Simulation summary

Calculations on Ru3Co4 in C2/m with PET-OMat-S (machine-learned potential) yield an average volume per atom of 12.0 A^3/atom.

Calculations on ordered Sn0.75Ge0.25O2 in Immm with MACE-MPA-0 (machine-learned potential) yield an average volume per atom of 11.8 A^3/atom.

With r²SCAN, we obtain for yttrium niobate in P21 an average volume per atom of 12.0 A^3/atom. In the lab, YNbO4 (C2/c) shows a volume of 12.22 Å³/atom (diffraction).

Calculations on ordered InAs0.5P0.5 in P3m1 with r²SCAN+rVV10 yield an average volume per atom of 26.8 A^3/atom.

With PBEsol, we obtain for RhPd2 in P-3m1 an average volume per atom of 14.2 A^3/atom.

Calculations on In6AlGaN8 in Cm with PET-OMat-S (machine-learned potential) yield an average volume per atom of 12.1 A^3/atom.

Calculations on ordered GaSe0.5S0.5 in Pmn21 with PBEsol yield an average volume per atom of 23.6 A^3/atom.

Calculations on HfTi2GeO8 in C222 with PBEsol yield an average volume per atom of 11.8 A^3/atom.

With PBEsol, we obtain for Ni3Sn-type lanthanum trialuminide an average volume per atom of 21.7 A^3/atom.

With MACE-MPA-0 (machine-learned potential), we obtain for NiCu in C2/m an average volume per atom of 11.4 A^3/atom.

Calculations on GST124 in R3m with vdW-DF2 yield an average volume per atom of 37.8 A^3/atom.

Calculations on ordered W0.5Mo1.5N in Imm2 with MACE-MPA-0 (machine-learned potential) yield an average volume per atom of 12.2 A^3/atom.